formula & space group & system & expt. & method & calculated VBM–CBM gap [eV] \\
\hline
BaPbO3 & Imma & - & - & LDA & 0.28 \\
LuYIr6C4 & P6/mmm & - & - & SCAN & 0.00 \\
monoclinic ordered Sb$_2$Se$_{1.5}$Te$_{1.5}$ & Cm & 2D sheet, 2 layers thick & bulk Sb2Se1.5Te1.5 (alloy): optical gap 0.09 eV (optical properties) & HSE06@PBE & 0.61 \\
Li2NbBiO6 & R-3 & - & - & PBE & 1.21 \\
hexagonal InAlO$_3$ & P6$_3$/mmc & (10$\bar{1}$0) facet, t$_{film}$ = 8.5 Å & - & PBE0@PBE & 3.72 \\
orthorhombic K$_2$SeS$_2$ & Cmc2$_1$ & - & - & PBE+D4 & 1.02 \\
Sr2MgWO6 & I4/m & - & optical gap 3.6 eV (onset of absorption, approximate) & HSE06@PBE & 4.82 \\
wurtzite gallium monophosphide & - & (11$\bar{2}$0) facet, t$_{film}$ = 3.8 Å & GaP (P63mc): band gap 2.19 eV (nanostructure, film, 10 K, photoluminescence excitation) & PBEsol & 1.91 \\
wurtzite cadmium(II) telluride & P6$_3$mc & - & CdTe (P63mc): band gap 1.47 eV (film, UV-Vis absorption) & PBEsol & 0.71 \\
TaW2N3 & P-62m & - & - & PBEsol & 0.00 \\
hexagonal-diamond germanium & P6$_3$/mmc & (11$\bar{2}$0) facet, slab thickness 6.0 Å, H-passivated & - & HSEsol & 2.61 \\
monoclinic Mg$_3$ZnCd$_2$O$_6$ & Pm & - & - & PBEsol & 0.87 \\
ZrNBr & Pmmn & sheet, 2 layers & - & LDA & 1.67 \\
titanium(IV) oxide(B) & - & (001) facet, t$_{film}$ = 6.3 Å & TiO2 (TiO2 (B), C2/m): band gap 3.0 eV (n-type) & PBE & 2.52 \\
PbZnO2 & P4mm & sheet, 2 layers & - & PBE & 0.89 \\
Hf3Nb5C8 & Amm2 & - & - & PBE & 0.00 \\